At the PBEsol level, Hg1 Se3 Zn2 [Immm] (at 7.5 GPa) shows a longest distance from Se to its first shell of neighbours of 2.771 Å and a change in volume of -7.694 %.

According to r²SCAN, Bi2 Th1 [P4/nmm] has a volume of 32.2 Å³ per atom. Experiment gives it a volume of 31.27 Å³/atom (diffraction).

At the r²SCAN level, Nb3 O8 Ti1 [Cmmm] shows a volume of 11.5 Å³ per atom.

At the PBE level, Al1 Ga6 Sb7 [R3] shows a formation energy of -0.17 eV per atom.

At the SevenNet-0 (machine-learned potential) level, Hf1 Mo1 N2 W2 [P4mm] shows an elastic constant C44 of 81.57 GPa, a Poisson's ratio (Hill average) of 0.364, a longitudinal speed of sound in a polycrystal of 5.107 km/s, a transverse speed of sound in a polycrystal of 2.362 km/s and an elastic Debye temperature of 340.0 K.

According to revTPSS, Hf2CN [Cm] has a theoretical band gap of 0.00 eV.

According to HSE06, Ga1 Lu1 O3 [P63/mmc] has a theoretical smallest direct gap of 4.712 eV.

At the PBE level, Ag1 Cl1 In1 P1 [P-6m2] (at 6 GPa) shows a change in volume of -10.89 %.

At the PBEsol level, Ca2 N2 Zn1 [I4/mmm] (remark: doubtful) shows a mean electronic relative permittivity of 6.452 and a long-wavelength refractive index (mean over directions) of 2.540.

According to PBEsol, Si2CGe [Pmn21] (-0.75% biaxial strain in the (001) plane) has a density of states within about 0.2 eV of the Fermi level of 0.145 states/eV per atom, an energy relative to the unstrained cell of 1.267 meV/atom and a mean in-plane stress, positive in tension of -1.538 GPa.

At the PBEsol level, indium niobate [Cmmm] (+2% biaxial strain in the (001) plane, other dimensions held) shows an electron effective mass of 0.55 electron masses.

At the r²SCAN level, Cr1 Mo1 Si2 [P21] (+0.8% biaxial strain in the (100) plane) shows a longest distance from Cr to its first shell of neighbours of 2.957 Å and a strain normal to the (100) plane of -0.542 %.

According to HSE06, AlGaN2 [P3m1] has a theoretical smallest direct gap of 4.227 eV.

According to PET-OMat-S (machine-learned potential), Bi2 Nb1 Ta1 [Imm2] has a volume of 23.4 Å³ per atom.

According to MACE-MPA-0 (machine-learned potential), Hg1 Mg2 S2 Se1 [Cm] has a lowest optical phonon at the zone centre (negative if imaginary) of 40.97 cm⁻¹.

According to LDA, In3 Li1 [Pm-3m] has a formation energy of -0.19 eV per atom.

At the LDA level, Se8 Sn3 Zr1 [P-3m1] (-1.5% biaxial strain in the (0001) plane) shows an energy relative to the unstrained cell of 4.696 meV/atom and a mean in-plane stress, positive in tension of -2.098 GPa.

According to HSE06@PBE, Mo1 Se1 Te1 [P-6m2] has a theoretical band gap of 1.05 eV.

At the PBEsol level, Co2 Ge2 La1 [I4/mmm] shows a theoretical band gap of 0.00 eV.

At the PBEsol level, B1 lanthanum nitride shows a density of 7.018 g/cm³, a mean distance to the nearest neighbour of 2.625 Å, a lattice constant a of 5.250 Å and a mean distance from the La site to its 6 nearest neighbours of 2.625 Å. When it is measured, the density is 6.73 g/cm³ (cubic, 298 K) and a = 5.3 Å (NaCl type).

According to MS2, H6 La1 O6 Y1 [P-6] (-2.4% biaxial strain in the (0001) plane) has a hole mass (harmonic mean over directions) of 1.034 m_e, an energy relative to the unstrained cell of 4.548 meV/atom and a mean in-plane stress, positive in tension of -2.827 GPa.

According to SevenNet-l3i5 (machine-learned potential), As1 Bi1 Ni2 Zn2 [P4mm] (remark: doubtful: it relaxed to a cell whose proportions differ from the given one's by over 8%) has a volume of 16.3 Å³ per atom.

According to SevenNet-0 (machine-learned potential), Mg1 O4 Zn3 [P3m1] (-3.6% biaxial strain in the (0001) plane) has an energy relative to the unstrained cell of 22.08 meV/atom and a mean in-plane stress, positive in tension of -8.193 GPa.

At the PBEsol level, HfZrO4 [P21] shows an electron effective mass of 1.32 electron masses.

At the LDA level, Bi2 Ni3 Sn2 [C2/m] (remark: doubtful: it includes the strain energy of another functional's geometry) shows a formation energy of -0.11 eV per atom.

At the LDA level, Cl1 O2 W1 [P4/mmm] (-0.8% biaxial strain in the (001) plane) shows a density of 6.323 g/cm³ and a mean distance to the nearest neighbour of 1.991 Å.

According to LDA, lead bromide [P-3m1] has an energy relative to the R-3m (form 1) structure of -1.51 meV/atom.

At the PET-OMat-S (machine-learned potential) level, Cu3Al2 [C2/m] shows a volume of 13.0 Å³ per atom.

According to r²SCAN, C4 Ge1 Si3 Sn2 [Cm] (+1% biaxial strain in the (001) plane) has a theoretical band gap of 0.00 eV.

According to PBEsol, a sheet of S1 Se3 Zr2 (+1.5% biaxial strain in its plane) (remark: doubtful) has an electron affinity of 5.25 eV.

According to HSEsol, zinc silicon nitride [P3m1] has a theoretical smallest direct gap of 1.857 eV.

At the vdW-DF-C09 level, Ag1 Co1 Mn2 Sb2 [R3m] (-1% uniaxial strain along [11-20]) shows a theoretical band gap of 0.00 eV.